DFT results

Ba1 Ge1 Ir1 [#129], biaxial ε∥ = +1.5%, (001) plane by DFT (PBEsol) => cell length a 4.243 angstrom, unit-cell edge length c 8.783 angstrom, ρ 8.445 g/cm^3, average nearest-neighbor distance 2.758 angstrom, minimum first-shell distance around Ge 2.490 angstrom, maximum first-shell Ge–neighbour separation r_max 2.490 angstrom
B8 AlP, pressure: 8 GPa by r2SCAN meta-GGA => cell length a 3.521 angstrom, unit-cell edge length c 5.599 angstrom, ρ 3.201 g/cm^3, average nearest-neighbor distance 2.468 angstrom, minimum first-shell distance around Al 2.468 angstrom, maximum first-shell Al–neighbour separation r_max 2.468 angstrom [measured: AlP (cubic, F-43m) at ambient pressure: density 2.4 g/cm³ (300 K)]
Mn2FeMoO6 [R3] by DFT (PBEsol) (remark: doubtful) => cell length a 4.937 angstrom, unit-cell edge length c 14.20 angstrom, ρ 5.944 g/cm^3, average nearest-neighbor distance 1.962 angstrom [measured: a = 5.25, c = 13.835 Å (295 K)]
Al2 Ga1 In3 N6 [#156], biaxial ε∥ = -1.2%, (0001) plane by HSE06 hybrid DFT => cell length a 3.285 angstrom, unit-cell edge length c 16.45 angstrom, ρ 5.963 g/cm^3, average nearest-neighbor distance 1.967 angstrom, minimum first-shell distance around In 2.079 angstrom, maximum first-shell In–neighbour separation r_max 2.174 angstrom
Ag1 Eu1 F1 Se1 [#129] by DFT (PBEsol) => cell length a 4.062 angstrom, unit-cell edge length c 9.108 angstrom, ρ 7.907 g/cm^3, average nearest-neighbor distance 2.619 angstrom [measured: a = 4.154, c = 9.218 Å (293 K, diffraction)]
K2 Na2 Te4 Ti1 [#21] by HSE06 hybrid DFT => cell length a 7.031 angstrom, b-axis lattice constant 14.72 angstrom, unit-cell edge length c 7.299 angstrom, ρ 3.000 g/cm^3, average nearest-neighbor distance 2.936 angstrom, minimum first-shell distance around Na 3.027 angstrom
Rh1 Sc1 Zn4 [#216] by HSE06 hybrid DFT => cell length a 7.055 angstrom, ρ 7.744 g/cm^3, average nearest-neighbor distance 2.627 angstrom, mean interatomic distance between zinc and its 6 nearest neighbouring atoms 2.494 angstrom
Ge4SnC3 [P3m1] by r2SCAN meta-GGA => cell length a 3.488 angstrom, unit-cell edge length c 11.95 angstrom, ρ 5.875 g/cm^3, average nearest-neighbor distance 1.984 angstrom
Al7 La2 Mg1 [#115] by r2SCAN meta-GGA => cell length a 4.393 angstrom, unit-cell edge length c 11.31 angstrom, ρ 3.735 g/cm^3, average nearest-neighbor distance 2.765 angstrom
Sc2 Se2 Te1 [#71] by r2SCAN meta-GGA => cell length a 3.978 angstrom, b-axis lattice constant 5.370 angstrom, unit-cell edge length c 12.66 angstrom, ρ 4.611 g/cm^3, average nearest-neighbor distance 2.738 angstrom
Cs2 Mg1 Pb1 Te4 [#121] by HSE06 hybrid DFT => cell length a 9.310 angstrom, unit-cell edge length c 7.578 angstrom, ρ 5.096 g/cm^3, average nearest-neighbor distance 3.087 angstrom
As1 Ni1 Pd1 [#189] by r2SCAN meta-GGA => cell length a 6.173 angstrom, unit-cell edge length c 3.757 angstrom, ρ 9.644 g/cm^3, average nearest-neighbor distance 2.429 angstrom [measured: As1 Ni1 Pd1 (majakite): density 10.42 g/cm³ (X-ray density)]
spinel Ni2GeO4, pressure: 8 GPa by HSE06 hybrid DFT => cell length a 8.132 angstrom, ρ 6.274 g/cm^3, average nearest-neighbor distance 1.838 angstrom, minimum first-shell distance around Ni 2.033 angstrom, maximum first-shell Ni–neighbour separation r_max 2.033 angstrom, (V − V0)/V0 -3.511 % [measured: Ni2GeO4 (spinel, Fd-3m) at ambient pressure: a = 8.221 Å]
SrAuZn2Si [Fmm2] by DFT (PBEsol) => cell length a 6.013 angstrom, b-axis lattice constant 5.969 angstrom, unit-cell edge length c 10.81 angstrom, ρ 7.591 g/cm^3, average nearest-neighbor distance 2.641 angstrom, mean interatomic distance between zinc and its 4 nearest neighbouring atoms 2.576 angstrom
F6 Ga1 V1 [#148] by HSE06 hybrid DFT => cell length a 5.171 angstrom, ρ 3.810 g/cm^3, maximum first-shell F–neighbour separation r_max 1.938 angstrom
Ge2 La1 Mn1 Pd1 [#119], biaxial ε∥ = -1%, (110) plane by r2SCAN meta-GGA => cell length a 4.281 angstrom, unit-cell edge length c 10.56 angstrom, ρ 7.648 g/cm^3, average nearest-neighbor distance 2.677 angstrom, minimum first-shell distance around Mn 2.547 angstrom, maximum first-shell Mn–neighbour separation r_max 2.547 angstrom
S2 Ta1 [#166], -2.4% [1-100] uniaxial strain by r2SCAN+D3(BJ) => cell length a 3.307 angstrom, unit-cell edge length c 18.19 angstrom, ρ 6.983 g/cm^3, average nearest-neighbor distance 2.450 angstrom, minimum first-shell distance around S 2.450 angstrom, maximum first-shell S–neighbour separation r_max 2.462 angstrom [measured: unstrained S2 Ta1 (hexagonal): density 6.86 g/cm³ (298 K)]
H1 In1 Sn1 Sr1 [#156] by HSE06 hybrid DFT => cell length a 4.669 angstrom, unit-cell edge length c 5.253 angstrom, ρ 5.395 g/cm^3, average nearest-neighbor distance 2.342 angstrom
Ag2 B2 Se1 Te3 [#5], biaxial ε∥ = +1.5%, (001) plane by r2SCAN meta-GGA => cell length a 11.57 angstrom, b-axis lattice constant 6.245 angstrom, unit-cell edge length c 5.905 angstrom, ρ 6.249 g/cm^3, average nearest-neighbor distance 2.329 angstrom, minimum first-shell distance around B 2.092 angstrom
Cl4 F2 Ge1 Rb2 [#12] by HSE06 hybrid DFT => cell length a 11.79 angstrom, b-axis lattice constant 7.092 angstrom, unit-cell edge length c 7.077 angstrom, ρ 2.917 g/cm^3, average nearest-neighbor distance 2.285 angstrom, interaxial angle β in the conventional cell 125.5 °
TaMoCN [Imm2] by r2SCAN meta-GGA => cell length a 2.875 angstrom, b-axis lattice constant 2.889 angstrom, unit-cell edge length c 10.20 angstrom, ρ 11.87 g/cm^3, average nearest-neighbor distance 2.201 angstrom
Au1 Nb1 Ti1 [#129] by r2SCAN meta-GGA => cell length a 3.338 angstrom, unit-cell edge length c 9.276 angstrom, ρ 10.85 g/cm^3, average nearest-neighbor distance 2.762 angstrom, minimum first-shell distance around Nb 2.798 angstrom, maximum first-shell Nb–neighbour separation r_max 3.338 angstrom
Ga1 Mg5 Sn1 [#123] by r2SCAN meta-GGA => cell length a 4.661 angstrom, unit-cell edge length c 7.096 angstrom, ρ 3.339 g/cm^3, average nearest-neighbor distance 2.867 angstrom
LaPtGe3 [I4mm] by r2SCAN meta-GGA => cell length a 4.538 angstrom, unit-cell edge length c 9.858 angstrom, ρ 9.027 g/cm^3, average nearest-neighbor distance 2.641 angstrom, minimum first-shell distance around Ge 2.466 angstrom, maximum first-shell Ge–neighbour separation r_max 2.672 angstrom
Ta1 W1 [#65] by r2SCAN meta-GGA => cell length a 3.227 angstrom, b-axis lattice constant 4.614 angstrom, unit-cell edge length c 4.508 angstrom, ρ 18.05 g/cm^3, average nearest-neighbor distance 2.772 angstrom
Ga2AlP2As [I-4m2], -2.25% biaxial strain in the (001) plane by r2SCAN meta-GGA => cell length a 3.824 angstrom, unit-cell edge length c 16.89 angstrom, ρ 4.078 g/cm^3, average nearest-neighbor distance 2.365 angstrom, minimum first-shell distance around Ga 2.356 angstrom, maximum first-shell Ga–neighbour separation r_max 2.411 angstrom
Al2 In1 N3 [#156], +3% [0001] uniaxial strain by r2SCAN meta-GGA => cell length a 3.209 angstrom, unit-cell edge length c 8.265 angstrom, ρ 4.749 g/cm^3, average nearest-neighbor distance 1.942 angstrom, minimum first-shell distance around Al 1.883 angstrom, maximum first-shell Al–neighbour separation r_max 1.961 angstrom
F6 In1 Mn1 V1 [#149] by DFT (PBEsol) => cell length a 5.469 angstrom, ρ 3.750 g/cm^3, average nearest-neighbor distance 2.051 angstrom
WC-type RuB by r2SCAN meta-GGA => cell length a 2.857 angstrom, unit-cell edge length c 2.845 angstrom, ρ 9.241 g/cm^3, average nearest-neighbor distance 2.178 angstrom [measured: a = 2.852, c = 2.855 Å (WC type)]
O7 Sb2 Sr2 [#74] by HSE06 hybrid DFT => cell length a 7.463 angstrom, b-axis lattice constant 10.39 angstrom, unit-cell edge length c 7.704 angstrom, ρ 5.904 g/cm^3, average nearest-neighbor distance 2.048 angstrom [measured: a = 7.456, b = 10.371, c = 7.686 Å (powder, on the paper's own axes)]
Zr2Pt2Se7Te [P3m1], +1% uniaxial strain along [1-100] by r2SCAN+D3(BJ) => cell length a 3.816 angstrom, unit-cell edge length c 23.00 angstrom, ρ 7.219 g/cm^3, average nearest-neighbor distance 2.622 angstrom, minimum first-shell distance around Zr 2.688 angstrom, maximum first-shell Zr–neighbour separation r_max 2.707 angstrom
Cd3 Se4 Zn1 [#160], pressure: 1 GPa by HSE06 hybrid DFT => cell length a 4.233 angstrom, unit-cell edge length c 41.76 angstrom, ρ 5.524 g/cm^3, average nearest-neighbor distance 2.571 angstrom, minimum first-shell distance around Se 2.452 angstrom, maximum first-shell Se–neighbour separation r_max 2.641 angstrom